Simulation summary

Experiment gives unstrained MgO (rock salt, Fm-3m) a band gap of 7.83 eV. GW (G0W0@PBE) gives MgO (Fm-3m) (+2% biaxial strain in the (111) plane) a computed E_g of 6.64 eV.

DFT-PBEsol gives VTaCO (P6̄m2) (using the VTaCN cell parameters) a mean NN distance of 2.033 Å and a mean bond length between the O site and its 5 nearest neighbours of 2.068 Å.

DFT-PBEsol predicts that TiWRuCu (P4mm) has a single-crystal elastic constant C13 of 180.6 GPa, a single-crystal elastic constant C33 of 285.7 GPa, a single-crystal elastic constant C44 of 128.1 GPa, a Drude plasma energy ħω_p averaged over directions of 3.652 eV, a ħω_p,ab of 4.116 eV and a free-carrier plasma energy in the c direction of 2.476 eV.

DFT-PBEsol predicts that Hf₃VN₄ (Pm3̄m) (remark: not the ground state) has a ρ of 12.24 g/cc, a mean NN distance of 2.217 Å, an a-axis length of 4.434 Å and a mean bond length between the V site and its 6 nearest neighbours of 2.217 Å.